First-principles data

LuAlO₃ (lutetium orthoaluminate) (R3c) by DFT (r2SCAN) => electron effective mass m* 0.40 m_e
ZnSiO₃ (zinc metasilicate) (R32), [112̄0] axis strained uniaxially by +4.5% by DFT-LDA => electron effective mass m* 0.32 m_e
SnTiS₄ (P3̄m1), +1.6% (0001) biaxial strain, out-of-plane dimension fixed by SevenNet-0+D3(BJ) (machine-learned potential) => frequency of the lowest Γ-point optical mode (negative values denote imaginary frequencies) 30.41 1/cm
GeSn₂N₄ (P2₁/m), uniaxially strained by +2% along [001], zero transverse strain by DFT (PBEsol) => electron effective mass m* 0.11 m_e
19H-carborundum (P3m1) by DFT (PBEsol) => ΔE_f -0.27 eV/atom; vs expt.: SiC (phase not stated): formation enthalpy = -15 kcal/mol, or -0.325 eV/atom (298 K)
α-trisilicon tetranitride by HSE06+D4 => theoretical energy band gap 6.11 eV; vs expt.: optical gap = 5.6 eV (powder, diffuse reflectance edge)
Au₂Ag (Immm), -4.5% isotropic strain within the (001) plane by EAM (force field) => frequency of the lowest Γ-point optical mode (negative values denote imaginary frequencies) 77.41 1/cm
Ga2SeS (P-6m2) by MACE-MPA-0+D3(BJ) (machine-learned potential) => ΔE_f -0.66 eV/atom
Cs2MnCuI6 (P-3m1) by DFT (PBE) => theoretical energy band gap 0.00 eV
half-Heusler MnPtSn (F-43m), +2% biaxial strain in the (111) plane, other dimensions held by DFT (PBE) => DOS within ~0.2 eV of E_F 0.636 states/eV per atom, average electron speed at the Fermi level 5.195 10⁵ m/s, spin polarisation of the electronic states near the Fermi level -23.67 %, highest spin magnetic moment among all atomic sites 3.744 μ_B; vs expt.: unstrained MnPtSn (cubic half-Heusler, F-43m): ordered moment = 3.52 μB (for Mn, 2 K, powder neutron diffraction)
HfAl₂CaO₆ (P4/mmm) by MACE-MPA-0+D3(BJ) (machine-learned potential) => ΔE_f -3.15 eV/atom
Ti₂SrPbO₆ (P4/mmm), strained +4.5% in shear between [110] and [001] by DFT (PBE) => mean nearest-neighbour distance 2.109 Å, smallest first-neighbour distance of lead 2.769 Å, d_max from Pb to its first coordination shell 2.890 Å
MgAl (P-6m2) by DFT (PBE) => incompressibility 52 GPa
In₄PAs₃ (Amm2) by PET-OMat-S (machine-learned potential) => average volume per atom 28.8 Å^3/atom
HfPbBi₂O₆ (Pmm2) by SCAN => average volume per atom 17.0 Å^3/atom
TaNbB2 (R-3m) by WC => DOS within ~0.2 eV of E_F 0.202 states/eV per atom, average electron speed at the Fermi level 5.952 10⁵ m/s